Mg3 O8 Pb5 in Imm2 was studied in vdW-DF-C09 (remark: doubtful: it relaxed to a cell whose proportions differ from the given one's by over 8%), where its mh* (harmonic average over directions) equals 4.359 m0.
InGaSeTe in P3m1 was studied in rev-vdW-DF2, where its V/N equals 30.4 A^3/atom.
Within GGA-PBEsol, C4 Mo1 Si3 in P3m1 is found to have a N(E) within ~0.2 eV of EF of 0.260 states/eV per atom, a Voigt–Reuss–Hill shear modulus of 90.74 GPa, a Hill Young's modulus EH of 239.5 GPa, an elastic constant C11 of 390.2 GPa, an elastic constant C12 of 144.1 GPa and an elastic constant C13 of 113.6 GPa.
Within PBE+D3(BJ), Al4 S1 Se2 Te1 in R3m is found to have a ρ_calc of 3.519 g/cc, a mean nearest-neighbour distance of 2.472 Å, a lattice parameter along the a axis of 3.772 Å, a cell length c of 48.89 Å and an average distance from the Al site to its 4 nearest neighbors of 2.498 Å.
S1 Se1 W1 in R3m was studied in LDA, where its calculated band gap equals 0.76 eV. In the lab, S1 Se1 W1 (R3m) shows an optical gap of 1.77 eV (film, 1 layer, 295 K, micro-photoluminescence peak).
Within r²SCAN, H1 Li4 N1 in I41/a (+2% (100) biaxial strain) is found to have a calculated band gap of 2.44 eV.
ordered InSe0.5S0.5 in P-6m2 (biaxially strained by +1.6% in the (0001) plane, cell otherwise fixed) was studied in PBE+D3(BJ), where its mh* (harmonic average over directions) equals 0.124 m0, its strain energy Es equals 3.110 meV per atom and its half-trace of the in-plane stress tensor (compression negative) equals 1.381 GPa.
Within RPBE, ordered Zr0.5Ti0.5O2 in P-4m2 (pressure: 2 GPa) (remark: doubtful) is found to have a mh* (harmonic average over directions) of 1.177 m0.
Within GGA-PBE, Co1 Ir7 Ti4 in C2/m (pressure: 10 GPa) is found to have a N(E) within ~0.4 eV of EF of 1.183 states/eV per atom.
Within AM05, A15 V3Ge (ε_[111] = +3%, uniaxial) is found to have a calculated band gap of 0.00 eV. In the lab, unstrained V3Ge (A15, Pm-3n) shows a band gap of 0 eV (a metal, no gap).
A two-dimensional structure of Ge1 In2 Te4 (with the lattice vectors of GeBi2Te4) was studied in GGA-PBEsol, where its mean nearest-neighbour distance equals 2.896 Å, its vertical distance between the top and bottom atoms equals 10.02 Å and its average distance from the In site to its 6 nearest neighbors equals 3.015 Å.
ZrNiAl-type HfRuP (-2% (11-20) biaxial strain) was studied in GGA-PBEsol, where its V/N equals 14.3 A^3/atom.
Within SevenNet-l3i5 (machine-learned potential), Al1 O6 Sc2 Y1 in P-6m2 (remark: without LO-TO splitting) is found to have a maximum zone-center phonon frequency (no LO-TO splitting) of 783 cm-1.
Within vdW-DF, PtTe2 in P-3m1 (remark: doubtful: it relaxed to a cell whose proportions differ from the given one's by over 8%) is found to have a formation enthalpy of -0.26 eV/atom. In the lab, PtTe2 (P-3m1) shows a formation enthalpy of -14 kcal/mol (298 K).
ZnBi2TiO6 in R3 was studied in HSEsol, where its calculated band gap equals 3.94 eV.
Within GW (G0W0 from PBE), Hf1 Ni1 Si1 in F-43m (+3% (001) biaxial strain) is found to have a calculated band gap of 1.03 eV.
Within revPBE, Mg4TeSeS2 in Cm is found to have a calculated band gap of 2.00 eV.
Within r²SCAN, rhombohedral BiFeO3 in R3c (at 15 GPa) is found to have a magnetic moment of 0.00 Bohr magnetons per atom. In the lab, BiFeO3 (perovskite) shows a saturation moment per atom of 0.01 μB (in a saturating field, 5 K, weak ferromagnetism of canted antiferromagnet, epitaxial film, SQUID magnetometry).
Ga4 In4 S1 Se7 in P3m1 was studied in LDA, where its conduction-band effective mass equals 0.08 m0.
Within PBE+U, Au1 Fe1 Na4 O5 in Cmcm is found to have a formation enthalpy of -1.54 eV/atom.
Within LDA, PbSiGe2 in P3m1 is found to have a bulk modulus K of 62 GPa.
SnGeO4 in P2/c was studied in GW (G0W0 from PBE), where its calculated minimum direct energy gap equals 3.373 eV.
VFeNiSi in I-4m2 (at 16 GPa) was studied in GGA-PBE, where its N(E) within ~0.4 eV of EF equals 0.997 states/eV per atom and its largest on-site spin moment equals 0.918 μB.
La1 O12 V5 in R-3m was studied in PBE+U, where its largest on-site spin moment equals 1.090 μB.
Within GGA-PBEsol, CuPt-ordered InGaAs2 in R3m is found to have a lattice parameter along the a axis of 4.156 Å, a cell length c of 20.42 Å, a ρ_calc of 5.453 g/cc, a mean nearest-neighbour distance of 2.500 Å, a minimum distance from Ga to its nearest neighbors of 2.447 Å and a distance from gallium to the furthest atom in its first coordination sphere of 2.515 Å.
Ga1 O3 Sc1 in R3c (with the lattice vectors of ScAlO3) was studied in mBJ, where its calculated minimum direct energy gap equals 6.404 eV.
HfNbN2 in C2/m (R-3m order) was studied in r²SCAN, where its V/N equals 11.1 A^3/atom.
GeBi2Te4 in R3m was studied in rev-vdW-DF2, where its formation enthalpy equals -0.17 eV/atom. Experimentally, GeBi2Te4 (alloy, R-3m) has a formation enthalpy of -114 kJ/mol (quantitative DTA).
Within GGA-PBE, Cd8S7Se in P3m1 is found to have a calculated minimum direct energy gap of 0.676 eV.
Within r²SCAN, Y2Sc5InN8 in C222 is found to have a lattice parameter along the a axis of 6.569 Å, a unit-cell parameter b of 9.240 Å, a cell length c of 6.572 Å, a ρ_calc of 5.241 g/cc and a mean nearest-neighbour distance of 2.264 Å.
Al1 Ga1 In1 N3 in P3m1 (+2.25% (0001) biaxial strain) was studied in HSE06@PBE, where its calculated band gap equals 1.67 eV.
Bi1 Ge1 S4 Sb1 in I-4m2 was studied in GGA-PBEsol, where its V/N equals 23.1 A^3/atom.